Simulation summary

optB88-vdW gives rhombohedral GaAl₂B₂N₅ [R3m] (uniaxially strained by -3.6% along [0001], zero transverse strain) a theoretical VBM–CBM gap of 3.25 eV.
DFT (PBE) gives tetragonal potassium aluminum fluoride KAlF₄ [I-4m2] a theoretical VBM–CBM gap of 6.43 eV.
DFT (LDA) predicts that orthorhombic lanthanum titanium oxide La₂Ti₂O₇ [Cmc2₁] (applied [010]–[100] shear of +3.6%) has a theoretical VBM–CBM gap of 2.75 eV. Experiment gives unstrained La2Ti2O7 (monoclinic perovskite, P21) a band gap of 3.8 eV.
PBE0@PBE gives trigonal Na₃BrI₂ [P-3m1] (+3% equibiaxial strain in (0001)) a theoretical VBM–CBM gap of 5.08 eV.
DFT (LDA) gives Ge2As2Te5 [P-3m1] (remark: doubtful: the k-points may have missed a band edge, or a crossing of bands) a theoretical VBM–CBM gap of 0.17 eV.
HSE06@PBE gives In3GaTe2Se2 [P3m1] (-1.6% biaxial strain in the (0001) plane) (remark: doubtful: the step to a band edge, which was taken from another method's bands, may not hold here) a theoretical VBM–CBM gap of 0.24 eV.
DFT (LDA) predicts that 3C-SiC [F-43m] (uniaxially strained by +3% along [110], zero transverse strain) has a theoretical VBM–CBM gap of 1.13 eV. Experiment gives unstrained SiC (F-43m) a band gap of 2.3 eV.
DFT (PBE) predicts that orthorhombic tungsten chromium oxide WCrO₆ [Cmm2] (applied [010]–[001] shear of +3.6%) has a theoretical VBM–CBM gap of 0.88 eV.
r²SCAN+D3(BJ) predicts that tetragonal BaCuSF [P4/nmm] has a theoretical VBM–CBM gap of 1.88 eV. When BaCuSF (P4/nmm) is measured, the band gap is 3.2 eV (P4/nmm, 298 K, bulk, undoped).
hybrid DFT (HSE06) gives rhombohedral CsAsF₆ [R-3] (in the unit cell of RbAsF₆) a theoretical VBM–CBM gap of 7.93 eV.
HSE06@PBE gives polar orthorhombic HfO₂ [Pca2₁] a theoretical VBM–CBM gap of 6.30 eV. Experiment gives HfO2 (monoclinic, P21/c) a band gap of 5.8 eV.
DFT (PBEsol) gives AuCu2AsS4 [P-42m] a theoretical VBM–CBM gap of 0.00 eV.
DFT (LDA) gives SnSiO4 [Cmmm] (+1.5% biaxial strain in the (001) plane, other dimensions held) a theoretical VBM–CBM gap of 1.71 eV.
DFT (PBE) gives tetragonal cesium rubidium tin bromide CsRbSn₂Br₆ [P4/mmm] (biaxially strained by +3% in the (100) plane, cell otherwise fixed) a theoretical VBM–CBM gap of 0.87 eV.
HSE06@PBE gives tetragonal GeSiO₄ [P-42₁m] (biaxially strained by +2% in the (001) plane, cell otherwise fixed) a theoretical VBM–CBM gap of 4.51 eV.
DFT (PBEsol) predicts that HgGaAlO4 [R3m] has a theoretical VBM–CBM gap of 0.50 eV.
DFT (r2SCAN) gives a freestanding sheet of calcium chloride CaCl₂ a theoretical VBM–CBM gap of 6.42 eV.
DFT (PBE) gives tetragonal ZnHgSTe [P4/mmm] a theoretical VBM–CBM gap of 0.00 eV.
HSE06@PBE predicts that xenotime YPO₄ has a theoretical VBM–CBM gap of 7.86 eV. Experiment gives YPO4 (I41/amd) an optical gap of 8.55 eV (powder, 7 K, exciton peak in VUV luminescence excitation spectrum).
DFT (PBE) gives cubic Ba₂SbVO₆ [Fm-3m] a theoretical VBM–CBM gap of 0.00 eV.
HSEsol gives In2Ga2SSe3 [P3m1] a theoretical VBM–CBM gap of 1.14 eV.
HSE06@PBE predicts that RbLiTa2O6 [R32] (on the lattice of KLiTa2O6) has a theoretical VBM–CBM gap of 4.27 eV.
r²SCAN+rVV10 predicts that triclinic CdZnNbVO₇ [P1] (-3% equibiaxial strain in (001)) has a theoretical VBM–CBM gap of 3.31 eV.
DFT (PBE) gives monoclinic SiCO₄ [P2] a theoretical VBM–CBM gap of 6.54 eV.
DFT (LDA) gives monoclinic Ga₆P₄SbAs [Pm] a theoretical VBM–CBM gap of 0.40 eV.
DFT (PBE) gives Y2Fe17C3 [R-3m] a theoretical VBM–CBM gap of 0.00 eV.
PBE0@PBE gives monoclinic Tl₃AsSe₂S [Cm] (+0.8% uniaxial deformation along [001]) a theoretical VBM–CBM gap of 2.13 eV.
PBE0@PBE predicts that orthorhombic indium gallium nitride InGaN₂ [Pmn2₁] (biaxially strained by +2% in the (001) plane, cell otherwise fixed) has a theoretical VBM–CBM gap of 1.75 eV. Experimentally, In0.5Ga0.5N (alloy, wurtzite, P63mc) has a band gap of 1.75 eV (film, 295 K, optical absorption).
DFT (PBEsol) predicts that rhombohedral indium gallium aluminum oxide InGaAl₂O₆ [R3] (R3-ordered, unlike-pair fraction 88%) has a theoretical VBM–CBM gap of 3.10 eV.
r²SCAN0 gives tetragonal sodium gadolinium oxide NaGdO₂ [I4₁/amd] (+1% equibiaxial strain in (001)) a theoretical VBM–CBM gap of 6.15 eV.
HSE06@PBE gives CdIn2Se4 [I-42m] (+2.4% biaxial strain in the (001) plane, other dimensions held) a theoretical VBM–CBM gap of 1.46 eV. Measurements on unstrained CdIn2Se4 (α, P-42m) find a band gap of 1.55 eV (indirect, photoconductivity).
DFT (r2SCAN) gives orthorhombic TiCu intermetallic [Amm2] (-2% uniaxial deformation along [100]) a theoretical VBM–CBM gap of 0.00 eV.